DFT results

r2SCAN gives NaScSnS4 in P4122 a density of 3.19 g/cm3, an E_hull (compound itself excluded from the hull) of 70 meV per atom and a cohesion energy of 4.18 eV atom⁻¹.
r2SCAN gives monoclinic Co2Mn2OS3 in No. 5 a density of 4.11 g/cm3 and a cohesion energy of 4.42 eV atom⁻¹.
r2SCAN predicts that trigonal BaMg2FeH8 in No. 164 has an atomic volume of 10.2 A^3/atom.
r2SCAN gives Ba2ZnAs2 in Ibam an atomic volume of 30.7 A^3/atom. Experiment gives it a volume of 30.14 Å³/atom (200 K, diffraction).
vdW-DF3-opt2 gives rhombohedral Li2SnBr6 in No. 148 an atomic volume of 26.3 A^3/atom.
r²SCAN+U gives MnSeO3 in C2/m a net spin moment of 0.00 μB/atom.
r²SCAN+rVV10 gives monoclinic La2O3Te in No. 9 a heat of formation of -3.09 eV atom⁻¹.
r²SCAN+rVV10 gives monoclinic Bi7O5F11 in No. 5 an atomic volume of 14.6 A^3/atom. Experiment gives it a volume of 14.85 Å³/atom (293 K, diffraction).
r2SCAN gives trirutile LiNbWO6 a bulk modulus B_0 of 117 GPa.
r2SCAN gives orthorhombic Ag4P2O7 in No. 42 an atomic volume of 14.8 A^3/atom.
PBE+U gives orthorhombic LiCoF4 in No. 30 a net spin moment of 0.00 μB/atom.
r2SCAN gives LaEuAl2O6 in Fm-3m a net spin moment of 0.60 μB/atom.
r2SCAN predicts that RbRuSe2 in C2/c has an atomic volume of 29.6 A^3/atom.
r2SCAN predicts that triclinic Hg3SO4 in No. 1 (no spin) has a density of 7.55 g/cm3 and a cohesion energy of 2.85 eV atom⁻¹.
r²SCAN+rVV10 gives cubic K3P in No. 225 a net spin moment of 0.00 μB/atom.
r2SCAN predicts that orthorhombic NiMn(CN)4 in No. 71 has a net spin moment of 0.00 μB/atom.